{"compound": "Ga4AlP5", "space_group": "R3m", "system": "(11-20) surface, 7.7 Å film", "method": "AM05", "electron affinity (EA) [eV]": 4.05}
{"compound": "InCdGaF6", "space_group": "P312", "system": "neutral F interstitial, 27-atom cell", "method": "DD-RSH-CAM", "calculated energy gap between occupied and unoccupied states [eV]": 3.558, "net spin magnetization integrated over the cell [μ_B]": 1, "maximum local spin moment [μ_B]": 0.241}
{"compound": "CaTi2Ga4", "space_group": "I4/mmm", "system": "(100) surface, 3.4 Å film", "method": "r2SCAN+SOC", "remark": "doubtful: it includes the strain energy of another functional's geometry", "surface energy σ [J/m^2]": 1.55}
{"compound": "stannite-type copper zinc germanium sulfide", "system": "gallium substitutional on germanium (Ga_Ge), 1 in 5", "method": "HSE06", "remark": "doubtful: it includes the strain energy of another functional's geometry", "energy of substitution [eV]": -0.27}
{"compound": "orthorhombic intermetallic MgHf3Pt2", "space_group": "#26", "system": "(010) surface plane, 8.0 Å film", "method": "PBEsol", "WF [eV]": 3.73}
{"compound": "tetragonal intermetallic TiPt", "space_group": "#123", "method": "AM05", "electronic density of states near the Fermi level (within about 0.4 eV) [states/eV per atom]": 1.000}
{"compound": "monoclinic AgGeTaO5", "space_group": "#15", "system": "platinum substitutional on silver (Pt_Ag), 1 in 4", "method": "r2SCAN", "net spin magnetization integrated over the cell [μ_B]": 1, "maximum local spin moment [μ_B]": 0.679}
{"compound": "rhombohedral aluminum bismuth sulfide (AlBiS2)", "space_group": "#166", "system": "(11-20) surface plane, 10.5 Å film", "method": "r2SCAN", "average distance from each atom to its closest neighbor [Å]": 2.420, "separation of the film's two opposite outermost atomic planes [Å]": 9.213, "shortest interatomic distance d_min [Å]": 2.240}
{"compound": "TiCr2", "space_group": "Fd-3m", "method": "r2SCAN", "cell volume per atom [Å^3/atom]": 13.2, "experiment": "TiCr2 (P63/mmc): volume = 14.05 Å³/atom (diffraction)"}
{"compound": "Ga2Al3As2Sb3", "space_group": "R3m", "system": "(11-20) surface, 8.4 Å film", "method": "HSE12s", "calculated direct band gap [eV]": 1.770}
{"compound": "YPd5Si", "space_group": "P4/mmm", "system": "Ni substituting for Pd (12-fold site), 1 in 20", "method": "r2SCAN+rVV10", "electronic density of states near the Fermi level (within about 0.4 eV) [states/eV per atom]": 0.175}
{"compound": "Ag2SnAsSe4", "space_group": "P1", "system": "neutral As vacancy, 32-atom cell", "method": "HSE06", "remark": "doubtful: the cells may differ in a second way, such as a distortion that only some of them made, so their differences needn't come from the stated change", "electronic density of states near the Fermi level (within about 0.4 eV) [states/eV per atom]": 0.238}
{"compound": "Cu2Ti3O8", "space_group": "C2/m", "system": "Nb substituting for Ti (site 1 of 2), 1 in 6", "method": "WC", "remark": "not the ground state", "calculated energy gap between occupied and unoccupied states [eV]": 0.000}
{"compound": "4Hb-tantalum disulfide", "system": "rhodium substitutional on tantalum (Rh_Ta) (site 1 of 2), 1 in 12", "method": "rMS-RPBEl", "electronic density of states near the Fermi level (within about 0.4 eV) [states/eV per atom]": 0.476}
{"compound": "tetragonal ordered Cd0.25Hg0.5Zn0.25Te", "space_group": "#111", "system": "indium substitutional on zinc (In_Zn), 1 in 4", "method": "HSE06", "remark": "doubtful", "energy of substitution [eV]": 0.76}
{"compound": "orthorhombic Mn3Al3SiGe2", "space_group": "#42", "method": "TM", "electron effective mass m* [mₑ]": 1.01}
{"compound": "MnFe3Co2", "space_group": "Cmmm", "method": "SOGGA", "remark": "doubtful: it includes the strain energy of another functional's geometry", "ΔH_f [eV/atom]": 0.06}
{"compound": "orthorhombic intermetallic Fe3PtPdNi7", "space_group": "#25", "system": "neutral platinum vacancy defect (v_Pt), 48-atom cell, from the pure elements", "method": "PBEsol", "formation enthalpy [eV]": 2.26}
{"compound": "triclinic ordered Hf0.375Zr0.625N", "space_group": "#2", "system": "oxygen substitutional on nitrogen (O_N) (site 2 of 4), 1 in 16", "method": "r2SCAN", "energy of substitution [eV]": -1.23}
{"compound": "orthorhombic intermetallic La4PtPd3", "space_group": "#25", "system": "indium substitutional on palladium (In_Pd) (site 2 of 3), 8.33% In", "method": "PBEsol", "electronic density of states near the Fermi level (within about 0.4 eV) [states/eV per atom]": 0.775}
{"compound": "L12 NbRh3", "system": "(111) surface plane, 8.9 Å film", "method": "mBEEF", "remark": "doubtful: it includes the strain energy of another functional's geometry", "surface energy σ [J/m^2]": 2.38}
{"compound": "tetragonal scandium palladium arsenide (ScPd7As2)", "space_group": "#139", "system": "(100) surface plane, 6.0 Å film", "method": "HISS", "electronic density of states near the Fermi level (within about 0.2 eV) [states/eV per atom]": 0.252}
{"compound": "tetragonal intermetallic Cr3Al4", "space_group": "#139", "method": "r2SCAN", "electronic density of states near the Fermi level (within about 0.2 eV) [states/eV per atom]": 0.353, "spin polarization near E_F [%]": -20.67, "maximum local spin moment [μ_B]": 2.204}
{"compound": "rhombohedral Sb2S2Te", "space_group": "#166", "system": "two-dimensional (2D) nanosheet, 2 layers", "method": "r2SCAN+D3(BJ)", "energy of cleavage [J/m^2]": 0.32}